PBEsol predicts that GaAlKRbH8 (P2/m) has a volume of 12 Å³ per atom.
When W (Im-3m) is measured, the volume is 15.85 Å³/atom (diffraction). AM05 gives tungsten a volume of 16 Å³ per atom.
PBE predicts that Al4TaTi (Amm2) has a volume of 16 Å³ per atom.
PBE+D3(BJ) predicts that Hf2ZrTiS8 (P2/m) has a volume of 21 Å³ per atom.
r2SCAN+D3(BJ) gives Sn2S3Se (P1) a volume of 28 Å³ per atom.
EAM (force field) gives AuAl3 (Pm-3m) a volume of 17 Å³ per atom.
PBEsol gives Zn2SeTe (P3m1) a volume of 25 Å³ per atom.
Experiment gives ErTaO4 (P2/c) a volume of 12.17 Å³/atom (diffraction). PBEsol predicts that ErTaO4 (I-4m2) has a volume of 14 Å³ per atom.
In experiments on Ca2N (R-3m), the volume is 24.02 Å³/atom (298 K, diffraction). PET-MAD-S 1.6 (machine-learned potential) predicts that dicalcium nitride (R-3m) has a volume of 24 Å³ per atom.
Experiment gives SrSi2 (I41/amd) a volume of 22.63 Å³/atom (diffraction). PET-OMat-S (machine-learned potential) predicts that β-strontium disilicide (I41/amd) has a volume of 23 Å³ per atom.
PBE+D3 predicts that BiK3S4 (Cmc21) (remark: doubtful) has a volume of 29 Å³ per atom.
rVV10 gives PtOSe (P3m1) a volume of 16 Å³ per atom.